Simulation summary

PBEsol run on Cu4BrCl3 (P-43m) finished: longitudinal wave speed cL in a polycrystal = 3.986 km s⁻¹, vt (polycrystal) = 1.536 km s⁻¹, Debye temperature from elastic constants = 193.2 K
PBE0@PBE run on BGa2AlN4 (P-42m) finished: computed Eg = 4.97 eV
PBEsol run on Nowotny–Juza LiZnN finished: volume per atom = 9.6 Å^3/atom [experimental value: volume 9.67 Å³/atom (diffraction)]
PET-OMAD-S (machine-learned potential) run on TaWN (P4/nmm) finished: GH = 162.5 GPa, Hill Young's modulus EH = 417.1 GPa, elastic constant C11 = 487.0 GPa, elastic constant C12 = 295.0 GPa, elastic constant C13 = 190.3 GPa, elastic constant C33 = 561.9 GPa
r2SCAN run on In2AlSbAs2 (I-4m2) finished: ΔHf = -0.37 eV per atom
PBEsol run on half-Heusler ScPtSb finished: GH = 59.09 GPa, Hill Young's modulus EH = 153.3 GPa, elastic constant C11 = 190.4 GPa, elastic constant C12 = 93.49 GPa, elastic constant C44 = 67.47 GPa
PBEsol run on MgZnO2 (P3m1), uniaxial strain ε = +4.5% along [0001] finished: energy relative to the unstrained structure = 9.146 meV per atom, uniaxial stress (tension positive) = 6.103 GPa
EAM (force field) run on TaMo (P4/nmm) finished: volume per atom = 16.7 Å^3/atom